Crystal	Space group	Theory	Volume [A^3/atom]	observed
NbIr	Pmma	DFT-r2SCAN	15.9	NbIr (P4/mmm): volume = 15.65 Å³/atom (diffraction)
CeLuIr4Si4	P4/mmm	DFT-PBE	16.7	-
Pd6PbBi	P4/mmm	DFT-r2SCAN	17.1	-
LiB6S3	C2/m	DFT-PBE	11.5	-
K2NiCl5	P4/mmm	r2SCAN+U+rVV10	26.4	-
Zr5Pb3	P63/mcm	DFT-r2SCAN	23.6	volume = 23.04 Å³/atom (diffraction)
Rb3CrO4F	I4/mcm	DFT-r2SCAN	18.8	-
Hg3Re2O8	P-1	r2SCAN+rVV10	17.9	-